DFT results

Calculations on ThAg2K2S4 (No. 12) with optB86b-vdW yield a cell volume per atom of 25 Å3/atom. With r2SCAN, we obtain for NaYO2 (R3m) a cell volume per atom of 14 Å3/atom. In experiments on NaYO2 (C2/c), the volume is 13.62 Å³/atom (diffraction). Calculations on CdBa2B2O6 (No. 12) with LDA yield a cell volume per atom of 13 Å3/atom. Calculations on Cu4Ni5CoLa2 (No. 65) with r2SCAN yield a cell volume per atom of 15 Å3/atom. With rVV10, we obtain for Sn6SiS4O4 (F-43m) a cell volume per atom of 22 Å3/atom. With HSE06, we obtain for GaAs (gallium arsenide) (No. 194) a cell volume per atom of 19 Å3/atom. Measurements on GaAs (F-43m) find a volume of 22.59 Å³/atom (diffraction). With HISS, we obtain for Ga4ZnSr (No. 191) a cell volume per atom of 21 Å3/atom. With PBEsol, we obtain for BiYSc6O12 (No. 148) a cell volume per atom of 13 Å3/atom. Calculations on NaInSe2 (P-3m1) with BEEF-vdW yield a cell volume per atom of 25 Å3/atom. In experiments on NaInSe2 (R-3m), the volume is 23.79 Å³/atom (diffraction). With PET-MAD-S 1.6 (machine-learned potential), we obtain for Rb2NaInI4 (P2/m) a cell volume per atom of 43 Å3/atom. With MS2, we obtain for GaLiC (No. 216) a cell volume per atom of 10 Å3/atom. Calculations on IrZn5Ti2 (No. 139) with PET-OMAD-S (machine-learned potential) yield a cell volume per atom of 14 Å3/atom.